Simulation summary

Formula, Symmetry, System, Functional, Remark, Result, lab value
Sn₂O₃, #12, -2% biaxial strain parallel to (001), rVV10, -, computed energy gap 0.79 eV, -
Pb₄Sr, #139, -, LDA, -, density of electronic states g(E) within roughly 0.2 eV on either side of the Fermi level 0.408 states/eV per atom, -
Pt₄CrV, #47, uniaxial strain ∥ [010]: +1.5%, PBEsol, -, computed energy gap 0.00 eV, -
Mg2GeZnO4, Pmm2, on the lattice of Mg2SnZnO4, HSE06, -, computed smallest valence-to-conduction band gap at the same k-point 3.159 eV, -
Na₂Cs₂OIBr, #107, -, r²SCAN, without LO-TO splitting, top zone-centre optical mode 298 cm^-1, -
SnTl₂Te, #122, -, LDA, -, mean atomic volume 37.5 Å^3/atom, -
PbBa₄TeSe₄, #87, -, r²SCAN, -, mean atomic volume 36.6 Å^3/atom, -
ordered Ge₀.₉Si₀.₁, #82, -, r²SCAN, -, a 8.930 Å; c 5.648 Å; theoretical density 5.027 g/cc; average nearest-neighbor distance ⟨dNN⟩ 2.430 Å; average nearest-neighbor distance around Ge (CN = 4) 2.450 Å, -
Mg₄CdSSe₄, #119, -, PBEsol, -, minimum optical phonon frequency ω_min at the Γ point (imaginary modes negative) 40.88 cm^-1; average electronic part of the relative permittivity 5.094; static refractive index n(0) averaged over directions 2.257; ne − no -0.018, -
γ-Ge3N4, Fd-3m, "+2% uniaxial strain along [001], other dimensions held", Hartree-Fock, without LO-TO splitting, top zone-centre optical mode 955 cm^-1, "unstrained Ge3N4 (Fd-3m): highest zone-centre phonon = 854 cm⁻¹ (polycrystal, Raman)"
Au₂GeS₃, #9, -, vdW-DF-cx, doubtful: it includes the strain energy of another functional's geometry, formation energy from the elements -0.09 eV per atom, -
Mo₂NbHfN₄, #10, -, HSE06, doubtful: it includes the strain energy of another functional's geometry, formation energy from the elements -0.81 eV per atom, -
TiRuTe, F-43m, on the lattice of TiFeTe, GW (G0W0@r2SCAN), -, computed smallest valence-to-conduction band gap at the same k-point 2.139 eV, -
GaTlCu₂Se₄, #121, -, MACE-MPA-0+D3(BJ) (machine-learned potential), without LO-TO splitting, top zone-centre optical mode 228 cm^-1, -
NbHfSi₂O₇, #5, -, PBEsol, -, mean atomic volume 11.7 Å^3/atom, -
Sc₂SiSe, #166, -, r²SCAN, -, mean atomic volume 20.7 Å^3/atom, -
Pb₄CGe₃, #115, -, LDA, -, density of electronic states g(E) within roughly 0.2 eV on either side of the Fermi level 0.256 states/eV per atom, -
PdNbTiHf, #99, -, SevenNet-0 (machine-learned potential), doubtful: it relaxed to a cell whose proportions differ from the given one's by over 8%, GH 17.37 GPa; VRH Young's modulus 50.21 GPa; elastic modulus C11 175.7 GPa; elastic modulus C12 148.6 GPa; elastic modulus C13 142.7 GPa; elastic modulus C33 156.1 GPa, -
PdSrO₃, #12, +1% biaxial strain parallel to (010), LDA, -, mean atomic volume 13.0 Å^3/atom, -
SiSe₂, #122, under 3 GPa pressure, PET-OMAD-S (machine-learned potential), without LO-TO splitting, top zone-centre optical mode 448 cm^-1, "SiSe2 (bulk chain structure of edge-sharing tetrahedra, Ibam) at ambient pressure: highest zone-centre phonon = 515 cm⁻¹ (Raman)"
Fe₃Ge, #221, -, r²SCAN, -, net magnetic moment μ 1.95 μB per atom, "saturation moment per atom = 1.65 μB (cubic L1_2 (ε1), 0 K)"
Mn₂CSb, #194, -, SevenNet-0 (machine-learned potential), doubtful: it relaxed to a cell whose proportions differ from the given one's by over 8%, minimum optical phonon frequency ω_min at the Γ point (imaginary modes negative) -95.94 cm^-1, -
SnPbIn₂Rb₂, #99, shear strain of +5.4% between the [001] and [110] directions, OFR2, -, energy relative to the unstrained structure 2.210 meV atom⁻¹; shear component of the stress tensor 0.398 GPa, -
GeC, #166, -0.5% biaxial strain parallel to (0001), r²SCAN, without LO-TO splitting, top zone-centre optical mode 935 cm^-1, -